- 3C-SiC in F-43m, at 2 GPa: GFN1-xTB (tight binding) volume 11.2 Å³/atom; vs observed: SiC (F-43m) at ambient pressure: volume = 10.35 Å³/atom (diffraction)